| formula | symmetry | case | experiment | theory | remark | result |
|---|---|---|---|---|---|---|
| Rb2Al2PbSn | P4mm | - | - | r2SCAN meta-GGA | doubtful | density of states within about 0.2 eV of the Fermi level 0.169 states/eV per atom |
| Cr<sub>4</sub>AlN<sub>3</sub> | P6<sub>3</sub>/mmc, No. 194 | fixed Ti<sub>4</sub>AlN<sub>3</sub> cell | - | AM05 | - | magnetic moment 1.05 μB per atom |
| C<sub>12</sub>H<sub>11</sub>Cl<sub>3</sub>CoN<sub>6</sub> | P-1, No. 2 | at p = 1 GPa | - | SCAN0 | - | computed band gap 4.73 eV |
| Mg<sub>2</sub>Ir<sub>2</sub>Ga<sub>3</sub> | C2/m, No. 12 | -2.4% (001) biaxial strain | - | DFT (PBEsol) | doubtful | energy relative to the unstrained cell 9.040 meV/atom |
| Ta<sub>2</sub>Nb<sub>2</sub>Ni<sub>5</sub> | Immm, No. 71 | fixed Ta<sub>2</sub>Nb<sub>2</sub>Ir<sub>5</sub> cell | - | PET-OMat-S (machine-learned potential) | - | shear modulus (Hill average) 18.27 GPa; Young's modulus (Hill average) 49.92 GPa; Poisson's ratio (Hill average) 0.366; longitudinal speed of sound in a polycrystal 2.997 km/s; transverse speed of sound in a polycrystal 1.377 km/s; elastic Debye temperature 182.9 K |
| 2H-YCuO<sub>2</sub> | P6<sub>3</sub>/mmc, No. 194 | +1.2% (10-10) biaxial strain | - | LAK | - | computed smallest direct gap 3.100 eV |
| antiperovskite La<sub>3</sub>InN | Pm-3m, No. 221 | +4.5% (001) biaxial strain | unstrained La3InN (Pm-3m): volume 26.96 Å³/atom (diffraction) | SCAN | - | volume 28.6 Å³ per atom |
| Co<sub>6</sub>VSi<sub>4</sub> | P-6m2, No. 187 | - | - | r2SCAN meta-GGA | doubtful | density of states within about 0.4 eV of the Fermi level 0.753 states/eV per atom; spin polarisation near the Fermi level -22.47 %; largest spin moment on one atom 0.927 μB |
| Zr<sub>5</sub>Tl | P-62m, No. 189 | - | - | PET-OMat-S (machine-learned potential) | - | shear modulus (Hill average) 42.70 GPa; Young's modulus (Hill average) 110.5 GPa; energy relative to the Cmmm structure 47.58 meV/atom; Poisson's ratio (Hill average) 0.294; longitudinal speed of sound in a polycrystal 4.302 km/s; transverse speed of sound in a polycrystal 2.325 km/s |
| Ni<sub>8</sub>AgAl<sub>3</sub> | P-6m2, No. 187 | - | - | PET-OMat-S (machine-learned potential) | - | elastic constant C44 16.81 GPa; Poisson's ratio (Hill average) 0.383; longitudinal speed of sound in a polycrystal 5.381 km/s; transverse speed of sound in a polycrystal 2.342 km/s; elastic Debye temperature 343.6 K |
| Ta<sub>3</sub>Mo<sub>2</sub>Rh | P4/mmm, No. 123 | - | - | r2SCAN meta-GGA | - | density of states within about 0.2 eV of the Fermi level 0.615 states/eV per atom |
| In3Al2Sb3As2 | Cm | +1% biaxial strain in the (001) plane | - | HSE06 hybrid DFT | - | computed band gap 0.77 eV |